Task: estimate the r2SCAN+rVV10 result for rhombohedral Pb₂PoTe [R-3m, rhombohedral].
Answer: incompressibility 44 GPa

Q: What does r2SCANh give for LiPN2 [I-42d]?
A: The εs is 8.5.

Task: estimate the HSE result for ScV2O6 [Cm] (temperature: 300) (remark: without scattering by spins).
Answer: lattice contribution to the thermal conductivity at 300 K, maximum over all directions (Boltzmann transport, HSE06) 3.76 W/mK, mean phonon thermal conductivity κph at 300 K for isotopically pure material (Boltzmann transport, HSE06) 2.75 W/mK, κph(300 K) along a from HSE06 Boltzmann transport calculations 3.75 W/mK, lattice thermal conductivity along the b axis at 300 K from the Boltzmann transport equation with HSE06 2.69 W/mK and κL,c (300 K, BTE, HSE06) 2.10 W/mK

Q: What does HSE give for LiGaSe2 [Pna21]?
A: The average volume per atom is 23.5 Å³ per atom.
Experimentally, it has a volume of 22.98 Å³/atom (diffraction).